First-principles data

Formula  Space group  Functional  r²SCAN energy gap with spin-orbit interaction [eV]  experiment
trigonal CsKRbSb  No. 164  r²SCAN + SOC  0.61  -
Ti3SnO7  P21/m  r²SCAN + SOC  1.67  -
tetragonal Be2P4SiSn  No. 82  r²SCAN + SOC  1.15  -
orthorhombic Al4La4O15SrTi  No. 65  r²SCAN + SOC  3.08  -
triclinic C20H19F  No. 2  r²SCAN + SOC  3.16  -
orthorhombic Ni3Se4Tl2  No. 69  r²SCAN + SOC  0.22  -
MoO(P2O7)  Pnma  r²SCAN + SOC  1.30  -
delta-AlH3O3  -  r²SCAN + SOC  6.70  -
hexagonal AcCl3  No. 176  r²SCAN + SOC  5.55  -
orthorhombic NpO8Tl2Y  No. 65  r²SCAN + SOC  0.55  -
triplite-type Cd2FO4P  -  r²SCAN + SOC  3.13  -
triclinic C14H8N6S2  No. 2  r²SCAN + SOC  2.77  -
hexagonal MoSeTe  No. 186  r²SCAN + SOC  0.81  -
triclinic Fr2Li2O4Si  No. 2  r²SCAN + SOC  3.87  -
Sr2PtSnO6  P21/c  r²SCAN + SOC  1.09  -
PaICl6  P-1  r²SCAN + SOC  1.56  -
monoclinic Cu2O11Ta4  No. 15  r²SCAN + SOC  1.42  -
KSi  P-43n  r²SCAN + SOC  1.60  -
rhombohedral Fr3NbS3Te  No. 160  r²SCAN + SOC  2.28  -
tetragonal Na2O7P2Zn  No. 136  r²SCAN + SOC  4.85  -
monoclinic C2H8NO6P  No. 14  r²SCAN + SOC  5.81  -
1T-TiS2  P-3m1  r²SCAN + SOC  0.11  band gap = 0.3 eV (give or take 0.1, an indirect gap, at an unstated temperature, by angle-resolved photoemission, on a nearly stoichiometric sample)
rhombohedral Br3CaNa  No. 148  r²SCAN + SOC  5.28  -
monoclinic O5Sc2Sr2  No. 12  r²SCAN + SOC  4.14  -